Compound; Space group; System; Theory; Result; experiment
Hf₅C₂N₃; R3̄m; under biaxial strain of -2.4% in the (0001) plane; PBE; "cell length a 3.166 Å; length of lattice vector c 40.24 Å; crystallographic density D_x 13.67 g/cc; average distance from each atom to its closest neighbor 2.252 Å; shortest center-to-vertex distance in the Hf coordination polyhedron 2.241 Å; largest Hf–ligand distance in the first coordination shell 2.300 Å"; -
In3GaN4; Pm; -; PBEsol; "cell length a 8.169 Å; b lattice parameter 3.436 Å; length of lattice vector c 8.212 Å; crystallographic density D_x 6.791 g/cc; average distance from each atom to its closest neighbor 2.061 Å; cell angle beta (conventional cell) 93.99 degrees"; -
Al₂GaInO₆; Cm; uniaxial [100] strain of -2%; PBEsol; "cell length a 12.10 Å; b lattice parameter 3.088 Å; length of lattice vector c 5.899 Å; crystallographic density D_x 5.176 g/cc; average distance from each atom to its closest neighbor 1.850 Å; shortest center-to-vertex distance in the In coordination polyhedron 2.105 Å"; -
NiMo₃Ti₂; P3m1; at a pressure of 2.5 GPa; PBEsol; "cell length a 2.717 Å; length of lattice vector c 13.82 Å; crystallographic density D_x 8.311 g/cc; average distance from each atom to its closest neighbor 2.646 Å; shortest center-to-vertex distance in the Mo coordination polyhedron 2.625 Å; largest Mo–ligand distance in the first coordination shell 2.905 Å"; -
GaCuSSe; P3m1; uniaxial [0001] strain of -0.75%; PBEsol; "cell length a 3.861 Å; length of lattice vector c 6.256 Å; crystallographic density D_x 5.023 g/cc; average distance from each atom to its closest neighbor 2.294 Å; shortest center-to-vertex distance in the Se coordination polyhedron 2.337 Å; largest Se–ligand distance in the first coordination shell 2.341 Å"; -
Ga₄Au; Ccce; -; PBEsol; "cell length a 5.532 Å; b lattice parameter 11.68 Å; length of lattice vector c 5.674 Å; crystallographic density D_x 8.620 g/cc; average distance from each atom to its closest neighbor 2.625 Å"; -
LiBiS2; P4/mmm; +2.25% biaxial strain in the (001) plane; PBE; "cell length a 4.096 Å; length of lattice vector c 5.419 Å; crystallographic density D_x 5.116 g/cc; average distance from each atom to its closest neighbor 2.710 Å; shortest center-to-vertex distance in the S coordination polyhedron 2.710 Å; largest S–ligand distance in the first coordination shell 2.896 Å"; -
SnHg₄GeSe₈; C2; -; PBE; "cell length a 8.301 Å; b lattice parameter 11.85 Å; length of lattice vector c 8.304 Å; crystallographic density D_x 6.610 g/cc; average distance from each atom to its closest neighbor 2.562 Å; cell angle beta (conventional cell) 90.06 degrees"; -
Sb₂S₃; C2/m; -; PBE+D3(BJ); "cell length a 14.01 Å; b lattice parameter 3.796 Å; length of lattice vector c 9.002 Å; crystallographic density D_x 4.734 g/cc; average distance from each atom to its closest neighbor 2.514 Å; cell angle beta (conventional cell) 95.64 degrees"; Sb2S3 (black, Pnma): density 4.64 g/cm³ (298 K)
CuNi₂Co; R3m; uniaxial [112̄0] strain of +1.2%; PBE; "cell length a 2.496 Å; length of lattice vector c 24.68 Å; crystallographic density D_x 8.904 g/cc; average distance from each atom to its closest neighbor 2.477 Å; shortest center-to-vertex distance in the Ni coordination polyhedron 2.458 Å; largest Ni–ligand distance in the first coordination shell 2.539 Å"; -
alpha-MnTe; P6₃/mmc; under biaxial strain of +0.8% in the (0001) plane; PBE; "cell length a 4.133 Å; length of lattice vector c 6.401 Å; crystallographic density D_x 6.403 g/cc; average distance from each atom to its closest neighbor 2.873 Å; shortest center-to-vertex distance in the Te coordination polyhedron 2.873 Å; largest Te–ligand distance in the first coordination shell 2.873 Å"; "unstrained MnTe (NiAs type, P63/mmc): a = 4.132, c = 6.712 Å; unstrained MnTe (hexagonal, P63/mmc): density 6 g/cm³ (298 K)"
ZrHfS₄; P2/m; -; PBE+D3(BJ); "cell length a 5.735 Å; b lattice parameter 3.617 Å; length of lattice vector c 6.262 Å; crystallographic density D_x 5.087 g/cc; average distance from each atom to its closest neighbor 2.539 Å; cell angle beta (conventional cell) 90.03 degrees"; -
SnGeTe2; Pmn21; -2.25% biaxial strain in the (010) plane; rVV10; "cell length a 4.298 Å; b lattice parameter 12.36 Å; length of lattice vector c 4.646 Å; crystallographic density D_x 6.007 g/cc; average distance from each atom to its closest neighbor 2.924 Å; shortest center-to-vertex distance in the Te coordination polyhedron 2.817 Å"; -
SnGe₂Se₃; P3̄m1; under biaxial strain of +1% in the (0001) plane; PBEsol; "cell length a 4.059 Å; length of lattice vector c 9.795 Å; crystallographic density D_x 5.950 g/cc; average distance from each atom to its closest neighbor 2.834 Å; shortest center-to-vertex distance in the Sn coordination polyhedron 2.953 Å; largest Sn–ligand distance in the first coordination shell 2.953 Å"; -
NiOs₃Sb₃As₅; Pm; under biaxial strain of -1% in the (001) plane; PBE; "cell length a 5.563 Å; b lattice parameter 3.139 Å; length of lattice vector c 12.87 Å; crystallographic density D_x 10.11 g/cc; average distance from each atom to its closest neighbor 2.505 Å; shortest center-to-vertex distance in the As coordination polyhedron 2.422 Å"; -
triclinic CuWO4; P-1; -; r2SCAN; "cell length a 4.704 Å; b lattice parameter 4.891 Å; length of lattice vector c 5.861 Å; crystallographic density D_x 7.740 g/cc; average distance from each atom to its closest neighbor 1.859 Å"; a = 4.71, b = 5.845, c = 4.888 Å (on the paper's own axes), density 7.5 g/cm³ (298 K)